Calculated properties

Task: estimate the PBE+D3(BJ) result for Pt1 Te4 V1 (C2/m, monoclinic).
Answer: shortest bond length from Te to its first coordination sphere 2.691 angstrom and longest Te–X distance (X = first-shell neighbor) 2.715 angstrom

Task: estimate the PBEsol result for Al1 Mo1 W1 (Imm2, orthorhombic) (under an applied pressure of 16 GPa).
Answer: electronic DOS in a window of about ±0.2 eV centered on the Fermi energy 0.606 states/eV per atom and average electron speed at the Fermi level 5.042 10⁵ m/s

Task: estimate the PBEsol result for Hf1 O2 (Pbcn, orthorhombic).
Answer: average high-frequency dielectric constant 4.729 and directionally averaged long-wavelength refractive index 2.175
Measurements on Hf1 O2 (phase not stated) find an electronic permittivity of 4 (refractive index squared) and a refractive index of 2.122 (at 589 nm).

Task: estimate the PBE result for O3 Ru1 Sr1 (I4/mcm, tetragonal).
Answer: volume per atom 12.4 Å3/atom
In experiments on O3 Ru1 Sr1 (Pnma), the volume is 12.08 Å³/atom (diffraction).

Q: What does rev-vdW-DF2 give for ordered SnS₀.₂₅Se₀.₇₅ (Pm, monoclinic) (under an applied pressure of 2 GPa) (remark: doubtful)?
A: The hole conductivity effective mass (directional harmonic mean) is 0.181 m₀.

Q: What does GFN1-xTB (tight binding) give for a nanosheet of S1 Se1 Zr1 (-1.5% in-plane biaxial strain)?
A: The hole conductivity effective mass (directional harmonic mean) is 0.446 m₀, the E(ε) − E(0) is 3.963 meV/atom and the mean in-plane stress (σ_xx + σ_yy)/2 (negative in compression) is -1.024 N/m.

Task: estimate the HSE06@PBE result for Al1 Ga6 N7 (C2/m, monoclinic) (+0.5% (100) biaxial strain).
Answer: calculated band gap 1.75 eV

Q: What does vdW-DF-cx give for wurtzite AlP (P6₃mc, hexagonal)?
A: The volume per atom is 20.6 Å3/atom.

Q: What does vdW-DF-cx give for Cs5 Na1 Se3 (P6̄2m, hexagonal) (fixed Rb₅NaSe₃ cell)?
A: The calculated band gap is 1.40 eV.

Task: estimate the PBEsol result for Hf2Zr2CN3 (Imm2) (-2% biaxial strain in the (010) plane).
Answer: volume per atom 11.4 Å3/atom

Q: What does PBEsol give for Mn1 Ni2 Sb1 (P6₃/mmc, hexagonal)?
A: The electronic DOS in a window of about ±0.2 eV centered on the Fermi energy is 0.610 states/eV per atom, the spin polarisation of the electronic states near the Fermi level is -8.62 % and the maximum local spin moment is 3.616 Bohr magnetons.

Q: What does PBE give for a sheet of GeSe (on the lattice of SnSe)?
A: The calculated direct gap E_g,dir is 1.490 eV.

Task: estimate the r2SCAN result for 1T-VCl₂ (remark: not the ground state; doubtful).
Answer: hole conductivity effective mass (directional harmonic mean) 6.441 m₀

Task: estimate the PBEsol result for Fe2 Ni3 Pt2 (I4/mmm, tetragonal) (remark: doubtful: it includes the strain energy of another functional's geometry).
Answer: formation energy from the elements -0.03 eV per atom

Q: What does PBEsol give for Cr1 O4 W1 (P4̄2₁m, tetragonal)?
A: The volume per atom is 10.1 Å3/atom.

Task: estimate the PBE result for Li2 Nb1 O6 Ta1 (R3, rhombohedral) (+2% strain applied along the [0001] axis).
Answer: volume per atom 11.0 Å3/atom